InOCl (Pmmn) | r2SCAN+rVV10 | formation energy: -1.72 eV per atom
LuSn2NbO6 (R3m) | GW (G0W0@r2SCAN) | computed electronic band gap: 4.02 eV
Sc3CoPd2Al3 (P-62m) | r2SCAN | formation energy: -0.73 eV per atom
AgCrP2S6 (P2/c) | r2SCAN | mass per unit volume: 3.21 g/cc | energy relative to competing phases: -28 meV atom⁻¹ | cohesive energy (E_coh): 3.58 eV per atom
spinel AgIn5S8 | mBJ | computed E_g^dir − E_g (mBJ): 0.01 eV
TlAgCdSe2 (P21/m) | HSE06 | computed electronic band gap: 1.07 eV
LiGaSi (F-43m) | r2SCAN | bulk modulus K: 65 GPa
NaMgFe2O4 (R-3m) | r2SCAN | volume: 10.1 Å³ per atom
hexagonal Ge2Sb2Te5 | r2SCAN+D4 | formation energy: -0.08 eV per atom; vs measured: formation enthalpy = -96.16 kJ/mol (layered tetradymite-like, 298 K, silver-saturated, extrapolated from 455-505 K, EMF of galvanic cells)
KFe2AuTe4 (P2) | r2SCAN+rVV10 | volume: 32.2 Å³ per atom
KLiTiF6 (Cmcm) | r2SCAN+U | volume: 13.9 Å³ per atom
Y4NiPbSb3 (Immm) | r2SCAN | mass per unit volume: 6.64 g/cc | energy relative to competing phases: 41 meV atom⁻¹ | cohesive energy (E_coh): 4.58 eV per atom | N(E_F): 0.44 per eV per atom
Hf2Fe2SbTe (P-4m2) | PBE | formation energy: -0.40 eV per atom
LiLu5Ti2O12 (P-1) | r2SCANh | computed electronic band gap: 4.86 eV
CuIn5Po8 (P-42m) | r2SCAN+rVV10 | magnetization M: 0.00 μ_B/atom
Li3BSe3 (P63/m) | PBE | rigidity modulus: 7 GPa | Young's modulus: 18 GPa
TlAg(CN)2 (P4/mmm) | r2SCAN | volume: 20.9 Å³ per atom
YbCo6Ge6 (P6/mmm) | r2SCAN (remark: the magnetic order is undecided) | magnetization M: 0.03 μ_B/atom
LaHTe (P63/mmc) | HSEsol | formation energy: -1.50 eV per atom
Ca2FeO3 (P-3m1) | r2SCAN+U (remark: the magnetic order is undecided) | largest atom-resolved magnetic moment: 3.55 μ_B | magnetic polarization J: 0.63 T | energetic preference for ferromagnetism over the lowest-lying alternative ordering: 0.0 meV per magnetic atom
Li3Fe2O6 (Fdd2) | r2SCAN+U | formation energy: -1.64 eV per atom
FeGaN2 (I-42d) | r2SCAN | volume: 11.3 Å³ per atom
Zr2Al (I41/amd) | r2SCAN | formation energy: -0.34 eV per atom
Ni3UO6 (R-3) | r2SCAN+rVV10 | volume: 11.3 Å³ per atom
LiSrP (P63/mmc) | HSEsol | computed smallest direct band-gap energy E_g,dir: 2.10 eV | mass per unit volume: 3.23 g/cc | energy relative to competing phases: -77 meV atom⁻¹
Rb3Li2CrTe4 (P21/m) | r2SCAN | largest atom-resolved magnetic moment: 3.28 μ_B | magnetic polarization J: 0.11 T | energetic preference for ferromagnetism over the lowest-lying alternative ordering: 0.0 meV per magnetic atom
CaPtSi (P213) | r2SCAN | mass per unit volume: 6.85 g/cc | energy relative to competing phases: -34 meV atom⁻¹ | cohesive energy (E_coh): 5.22 eV per atom | N(E_F): 0.18 per eV per atom
ThMnPO (P4/nmm) | r2SCAN+rVV10 | magnetization M: 0.00 μ_B/atom
MnIr (I41/amd) | r2SCAN | volume: 13.6 Å³ per atom; vs measured: MnIr (P4/mmm): volume = 13.53 Å³/atom (diffraction)
Ca3Be2Si2B12 (I4/mmm) | r2SCAN | formation energy: -0.40 eV per atom
Ta8PdSe (P4/nmm) | r2SCAN+rVV10 | mass per unit volume: 15.19 g/cc | energy relative to competing phases: 0 meV atom⁻¹ | cohesive energy (E_coh): 7.63 eV per atom | N(E_F): 0.83 per eV per atom
GdC4 (P21/c) | r2SCAN | computed electronic band gap: 0.00 eV